* H$_3$PO$_4$ [P2$_1$/c, No. 14]: r²SCAN+D3 V/N 9.6 Å^3/atom [experimental value: volume 9.12 Å³/atom (295 K, diffraction)]